{"compound": "BaTiSe3", "space_group": "Pm-3m", "method": "MACE-MPA-0 (machine-learned potential)", "remark": "without LO-TO splitting", "highest phonon wavenumber at q = 0 (without LO–TO splitting) [1/cm]": 130}
{"compound": "Cu5Ru", "space_group": "P4/mmm", "method": "DFT-LDA", "E_form [eV per atom]": 0.13}
{"compound": "Nb2Ta5", "space_group": "I4/mmm", "method": "PBEsol+DMFT", "largest persistent d-electron local moment in the paramagnet [Bohr magnetons]": 0.158, "largest instantaneous d-shell moment m_inst [Bohr magnetons]": 1.739, "effective mass enhancement": 1.035}
{"compound": "uranium digermanide", "space_group": "Cmmm", "system": "(100) biaxial strain, ε = +3%", "method": "DFT (PBEsol)", "cell parameter a [Å]": 3.945, "b lattice parameter [Å]": 14.03, "length of lattice vector c [Å]": 4.302, "density [g/cc]": 10.69, "mean NN distance [Å]": 2.823, "shortest bond length from U to its first coordination sphere [Å]": 2.865, "experiment": "UGe2 (orthorhombic, Cmmm): a = 4.04, c = 4.12 Å (Cmmm setting, on the paper's own axes)"}
{"compound": "ordered ScAs0.5Sb0.5", "space_group": "P4/mmm", "system": "P2/m ordered phase, 67% dissimilar pairs", "method": "HSE06 hybrid DFT", "remark": "doubtful: it includes the strain energy of another functional's geometry", "energy relative to the R-3m ordering [meV per atom]": 48.63}
{"compound": "AlHf2Ni4Zn", "space_group": "P-3m1", "method": "DFT (PBEsol)", "elastic stiffness coefficient c33 [GPa]": 265.3, "elastic stiffness coefficient c44 [GPa]": 62.96, "Voigt-Reuss-Hill Poisson ratio ν_VRH": 0.332, "aggregate compressional wave velocity VP [km s⁻¹]": 4.998, "vt (polycrystal) [km s⁻¹]": 2.508, "Debye temperature from elastic wave velocities [K]": 347.9}
{"compound": "LaIr3Ni2", "space_group": "P6/mmm", "method": "DFT (PBEsol)", "elastic stiffness coefficient c33 [GPa]": 369.1, "elastic stiffness coefficient c44 [GPa]": 100.2, "Voigt-Reuss-Hill Poisson ratio ν_VRH": 0.315, "aggregate compressional wave velocity VP [km s⁻¹]": 4.887, "vt (polycrystal) [km s⁻¹]": 2.538, "Debye temperature from elastic wave velocities [K]": 336.1}
{"compound": "CrO12W3", "space_group": "Cm", "method": "rev-vdW-DF2", "remark": "doubtful: the cells may differ in a second way, such as a distortion that only some of them made, so their differences needn't come from the stated change", "directional harmonic mean hole mass ⟨1/mh*⟩⁻¹ [m₀]": 1.649}
{"compound": "F5H2NTe", "space_group": "P21", "method": "PBEsol+D3", "directional harmonic mean hole mass ⟨1/mh*⟩⁻¹ [m₀]": 4.657}
{"compound": "LiLuSn2", "space_group": "P4/nmm", "system": "using the LuZnSn2 cell parameters", "method": "r2SCAN meta-GGA", "incompressibility [GPa]": 58}
{"compound": "Fe7Ga", "space_group": "I4/mmm", "method": "DFT (PBEsol)", "cell parameter a [Å]": 3.989, "length of lattice vector c [Å]": 11.31, "density [g/cc]": 8.504, "mean NN distance [Å]": 2.426}
{"compound": "COTe", "space_group": "R3m", "system": "uniaxial [11-20] strain of +2%, laterally clamped", "method": "rVV10", "remark": "doubtful", "me* [m₀]": 0.96}
{"compound": "Sc4CSeS2", "space_group": "Cccm", "method": "PET-OMAD-S (machine-learned potential)", "E_form [eV per atom]": -1.58}
{"compound": "C4H5N2O3P", "space_group": "P21/c", "system": "at 1 GPa", "method": "HSE06+D3(BJ)", "remark": "doubtful", "directional harmonic mean hole mass ⟨1/mh*⟩⁻¹ [m₀]": 2.191}
{"compound": "NScTi2", "space_group": "R3m", "method": "MACE-MPA-0 (machine-learned potential)", "minimum optical phonon frequency ω_min at the Γ point (imaginary modes negative) [1/cm]": 90.91}
{"compound": "V2MoAl", "space_group": "P42/mmc", "system": "-1% uniaxial strain along [110]", "method": "MACE-MPA-0 (machine-learned potential)", "E_strained − E_unstrained [meV per atom]": 0.765, "stress along the uniaxial loading direction (positive for tension) [GPa]": -1.691}
{"compound": "Pd3AuIn5Sn3", "space_group": "Cm", "method": "HSE06 hybrid DFT", "V/N [Å³ per atom]": 22.5}
{"compound": "LaAlTeSe", "space_group": "Pm", "system": "-2.25% uniaxial strain along [010], other dimensions held", "method": "HSE06 hybrid DFT", "calculated Eg (direct) [eV]": 1.194, "E_strained − E_unstrained [meV per atom]": 4.423, "stress along the uniaxial loading direction (positive for tension) [GPa]": -2.355}
{"compound": "Co5Pt6", "space_group": "Immm", "method": "HSEsol", "remark": "doubtful: it relaxed to a cell whose proportions differ from the given one's by over 8%", "magnetic moment [μB per atom]": 1.22}
{"compound": "scandium orthoniobate", "space_group": "P-4m2", "method": "DFT (PBEsol)", "calculated bandgap energy [eV]": 1.85, "experiment": "ScNbO4 (monoclinic wolframite-type, P2/c): band gap 4.8 eV (powder, UV-vis diffuse reflectance)"}
{"compound": "CaB4O7", "space_group": "Cmcm", "method": "SevenNet-0 (machine-learned potential)", "V/N [Å³ per atom]": 8.5}
{"compound": "Ir8Ni", "space_group": "I4/mmm", "system": "at 15 GPa", "method": "PBEsol+DMFT", "largest persistent d-electron local moment in the paramagnet [Bohr magnetons]": 0.105, "largest instantaneous d-shell moment m_inst [Bohr magnetons]": 1.064, "effective mass enhancement": 1.054}
{"compound": "Ni7Pt5", "space_group": "Cm", "method": "SevenNet-0 (machine-learned potential)", "minimum optical phonon frequency ω_min at the Γ point (imaginary modes negative) [1/cm]": 66.70}
{"compound": "YSi2", "space_group": "P6/mmm", "system": "+2% uniaxial strain along [0001]", "method": "r2SCAN meta-GGA", "V/N [Å³ per atom]": 19.4, "experiment": "unstrained YSi2 (P6/mmm): volume 17.71 Å³/atom (diffraction)"}